Computed values

We ran DFT-HSE06 on InHgBi2Sb2 (Pm) and found that its lowest Γ-point phonon frequency excluding acoustic modes (imaginary reported as negative) is 26.27 cm^-1.
In the lab, unstrained BaTiO3 (P4mm) shows a volume of 12.86 Å³/atom (diffraction). We ran PET-OMat-S (machine-learned potential) on tetragonal barium titanate ((110) plane strained biaxially by -0.8%) and found that its cell volume per atom is 13.4 Å^3/atom.
We ran SOGGA on AlRh6Si4 (P-6m2) and found that its electronic density of states near the Fermi level (within about 0.4 eV) is 0.388 states/eV per atom.
We ran MACE-MPA-0 (machine-learned potential) on SrMg2Sn2 (I4/mmm) (+2.4% uniaxial deformation along [110], cell otherwise fixed) and found that its strain energy is 2.717 meV atom⁻¹ and its longitudinal stress in uniaxial tension (+) or compression (−) is 1.220 GPa.
We ran r²SCANh on Cs2MoF5 (P4/mmm) ((001) plane strained biaxially by +0.75%) (remark: not the ground state) and found that its net magnetization is 0.38 μB per atom.
When VIr3 (Pm-3m) is calculated with DFT (LDA) (remark: without LO-TO splitting), the top zone-centre optical mode is 194 cm^-1.
In experiments on RuAl2 (Fddd), a = 4.715 Å (on the paper's own axes) and the density is 6.206 g/cm³ (X-ray). We ran DFT-r2SCAN on C54 RuAl2 and found that its a-axis lattice constant is 4.707 Å, its cell parameter along the b axis is 7.979 Å, its c-axis length is 8.783 Å, its D_calc is 6.244 g/cc, its mean NN distance is 2.570 Å and its shortest bond length from Al to its first coordination sphere is 2.570 Å.
When Y3ScIr4 (P4/mmm) is calculated with DFT-PBEsol, the calculated bandgap is 0.00 eV.